We ran r2SCAN+rVV10 shifted to the HSE06 gap on Rb2HgCdBr6 [C2/m] and found that its refractive index at 589 nm (along b) is 2.14, its refractive index at 589 nm (at 62° from a) is 2.15 and its refractive index at 589 nm (at 19° from c) is 2.24.
When Mn2TaSe4 [P-1] is calculated with r2SCAN, the calculated band gap is 0.0 eV.
When KLiPbO3 [P21/m] is calculated with r2SCAN, the formation energy is -1.5 eV per atom.
When CsLaSnBr6 [P312] is calculated with r2SCAN+rVV10, the nearest neighbours (La–Br) is 2.95 Å, the nearest neighbours (Sn–Br) is 2.97 Å and the nearest neighbours (Cs–Br) is 3.56 Å.
We ran r2SCAN+U+rVV10 on Fe3IBr7 [P1] and found that its electron mass (at 11° from the normal to the ab plane) is 4.8 m_e and its electron mass (at 11° from b) is 12 m_e.
We ran r2SCAN+U on Ra2PtPuO6 [Fm-3m] and found that its sizes of spin moments (with spin-orbit coupling, Pu) is 3.32 μB and its net spin moment (with spin-orbit coupling) is 3.84 μB per formula unit.
We ran r2SCAN shifted to the HSE06 gap on SnSiO3 [P2/c] and found that its refractive index at long wavelengths is 1.91, its electronic permittivity is 3.67, its refractive index at 589 nm is 1.97, its birefringence at long wavelengths is 0.053, its birefringence at 589 nm is 0.071 and its Abbe number is 21.
We ran r2SCAN+rVV10 on C16H32O4 [P-1] and found that its elastic constant (C44) is 5.6 GPa, its elastic constant (C55) is 6.0 GPa, its elastic constant (C66) is 4.1 GPa, its elastic constant (C14) is -0.2 GPa, its elastic constant (C15) is 0.6 GPa and its elastic constant (C16) is -0.5 GPa.
We ran r2SCAN shifted to the HSE06 gap on Li3Bi2ScS6 [C2/m] and found that its calculated onset above band gap is 0.61 eV, its onset of direct absorption at 10 per μm is 3.14 eV, its direct absorption at 589 nm is 0.00 per μm and its efficiency of an ideal solar cell 0.5 μm thick by direct absorption is 3.9 %.
We ran r2SCAN on NiAs-type manganese bismuth and found that its site moments (Mn) is 4.13 μB and its site moments (Bi) is -0.17 μB. Experimentally, MnBi (P63/mmc) has an ordered moment of 3.5 μB (single crystal, for Mn, 300 K, single-crystal neutron diffraction).
When CoPd2Te6 [P-31m] is calculated with r2SCAN+rVV10, the electrons per atom (filled shells, Co 3d) is 8.0, the band centre from the Fermi level (filled shells, Co 3d) is -1.82 eV, the electrons per atom (filled shells, Pd 4d) is 9.1, the band centre from the Fermi level (filled shells, Pd 4d) is -3.79 eV, the electrons per atom (filled shells, Te 5s) is 1.9 and the band centre from the Fermi level (filled shells, Te 5s) is -11.65 eV.
We ran r2SCAN on Ca2PtGe2 [P4/mbm] and found that its nearest neighbours (Ge–Ge) is 2.59 Å, its nearest neighbours (Pt–Ge) is 2.60 Å and its nearest neighbours (Ca–Ge) is 2.95 Å.
We ran r2SCAN on Ni2Ru2Rh [C2/m] and found that its permittivity at 633 nm (ε1) is -32 and its permittivity at 633 nm (ε2) is 44.
We ran r2SCAN+U shifted to the HSE06 gap on nickel hydroxide [Cm] and found that its onset of direct absorption at 1 per μm is 5.31 eV, its calculated onset above band gap is 0.36 eV, its onset of direct absorption at 10 per μm is 5.52 eV, its direct absorption at 589 nm is 0.00 per μm and its efficiency of an ideal solar cell 0.5 μm thick by direct absorption is 0.0 %.
We ran r2SCAN shifted to the HSE06 gap + spin-orbit coupling on Ba2BiPaO6 [Fm-3m] and found that its onset of direct absorption at 10 per μm is 4.12 eV, its direct absorption at 589 nm is 0.00 per μm and its efficiency of an ideal solar cell 0.5 μm thick by direct absorption is 0.0 %.
We ran r2SCAN on Sc5ZrAl4 [P4/mmm] and found that its mean Bader charge (Sc) is 1.25 e, its mean Bader charge (Zr) is -0.82 e and its mean Bader charge (Al) is -1.36 e.
We ran r2SCAN+rVV10 on La5Si2Te2 [Cmce] and found that its electrons per atom (filled shells, La 5d) is 2.2, its band centre from the Fermi level (filled shells, La 5d) is -2.03 eV, its electrons per atom (filled shells, La 4f) is 0.1, its band centre from the Fermi level (filled shells, La 4f) is -1.79 eV, its electrons per atom (filled shells, Si 3p) is 2.8 and its band centre from the Fermi level (filled shells, Si 3p) is -2.06 eV.
We ran r2SCAN on PtGeTe [Pmn21] and found that its interband ε2 (0.5 eV) is 1.2, its interband ε2 (0.75 eV) is 3.7, its interband ε2 (1 eV) is 6.8, its interband ε2 (1.25 eV) is 11, its interband ε2 (1.5 eV) is 19 and its interband ε2 (2 eV) is 26.
When UTeI [Pmmn] is calculated with r2SCAN+rVV10, the hole density of states mass is 6.6 m_e, the effective density of valence states at 300 K is 4.3e+20 per cm³ and the distance to the next valence band of its spin is 0.00 eV.
When Mn3O2F4 [C2] is calculated with r2SCAN+U shifted to the HSE06 gap, the calculated onset above band gap is 0.09 eV, the onset of direct absorption at 10 per μm is 1.13 eV, the direct absorption at 589 nm is 28 per μm and the efficiency of an ideal solar cell 0.5 μm thick by direct absorption is 28.3 %.
We ran r2SCAN on Y2Nb4Zn3C3 [C2/c] and found that its calculated band gap is 0.0 eV.
When K3Ac3SnS8 [R-3m] is calculated with r2SCAN+rVV10, the field gradient Vzz (Sn) is -0.78 ×10²¹ V/m² and the field gradient's asymmetry (Sn) is 0.00.
When Ba2InGa4Al3 [P-4m2] is calculated with r2SCAN, the electrons per atom (filled shells, Ba 5p) is 5.9, the band centre from the Fermi level (filled shells, Ba 5p) is -13.75 eV, the electrons per atom (filled shells, In 5s) is 1.1, the band centre from the Fermi level (filled shells, In 5s) is -5.96 eV, the electrons per atom (filled shells, In 5p) is 2.1 and the band centre from the Fermi level (filled shells, In 5p) is -3.59 eV.
When Na2SrOsO5 [Immm] is calculated with r2SCAN, the hole mass (along a) is 2.3 m_e, the hole mass (along b) is 6.2 m_e and the hole mass (along c) is 9.6 m_e.
When SrEu(CN2)I2 [Cm] is calculated with r2SCAN shifted to the HSE06 gap, the onset of direct absorption at 1 per μm is 3.29 eV, the calculated onset above band gap is 0.09 eV, the onset of direct absorption at 10 per μm is 3.52 eV, the direct absorption at 589 nm is 0.00 per μm and the efficiency of an ideal solar cell 0.5 μm thick by direct absorption is 2.3 %.
We ran r2SCAN on Mg4PdAg [P4/mmm] and found that its plasma frequency is 6.77 eV, its rms Fermi velocity is 10.8 ×10⁵ m/s, its resistivity times mean free path is 12.0 ×10⁻¹⁶ Ω m², its lowest plasma frequency is 5.58 eV, its highest plasma frequency is 7.29 eV and its resistivity times mean free path along best axis is 10.4 ×10⁻¹⁶ Ω m².
When BaCr2PaO8 [P-1] is calculated with r2SCAN+U, the electrons per atom (filled shells, Ba 5p) is 5.9, the band centre from the valence band top (filled shells, Ba 5p) is -12.23 eV, the electrons per atom (filled shells, Cr 3d) is 3.9, the band centre from the valence band top (filled shells, Cr 3d) is -4.32 eV, the electrons per atom (filled shells, Pa 6d) is 1.6 and the band centre from the valence band top (filled shells, Pa 6d) is -4.85 eV.
When KBaMnO4 [Pnma] is calculated with r2SCAN+U, the magnetic moment is 0.3 μB per atom.
When GeV2O4F2 [Pnma] is calculated with r2SCAN + spin-orbit coupling, the orbital moments (spins along c, V) is -0.034 μB and the orbital moments (spins along b, V) is -0.027 μB.
When MgTi3N [Pm-3m] is calculated with r2SCAN, the interband ε2 (0.5 eV) is 24, the interband ε2 (0.75 eV) is 27, the interband ε2 (1 eV) is 29, the interband ε2 (1.25 eV) is 31, the interband ε2 (1.5 eV) is 25 and the interband ε2 (2 eV) is 25.
We ran r2SCAN on SrCuAu4Sn2 [R-3m] and found that its interband ε2 (3 eV) is 12 and its interband ε2 (5 eV) is 4.5.
We ran r2SCAN on SrCu4Zn8 [I4/mmm] and found that its absorption of a small sphere in water (400 to 700 nm) is 17 μm²/μm³ and its absorption of a small sphere in water (700 to 1350 nm) is 2.4 μm²/μm³.